Computed values

| crystal | symmetry | case | functional | result | lab value |
|---|---|---|---|---|---|
| CdAg₂C₂O₆ | P3̄ | - | MGGAC | calculated band gap Eg 2.19 eV | - |
| B1 CdTe | - | -1.5% biaxial strain in the (110) plane | MS-B86bl | average volume per atom 27.6 Å³ per atom | unstrained CdTe (F-43m): volume 34.01 Å³/atom (diffraction) |
| Sc7Ni2Te2 | Imm2 | -1.5% uniaxial strain along [100] | r2SCAN meta-GGA | density of electronic states g(E) within roughly 0.4 eV on either side of the Fermi level 0.822 states/eV per atom; strain energy 1.546 meV atom⁻¹; uniaxial stress σ (positive in tension) -1.599 GPa | - |
| CoCuAl | Imma | - | MACE-MPA-0 (machine-learned potential) | formation energy per atom 0.06 eV per atom | - |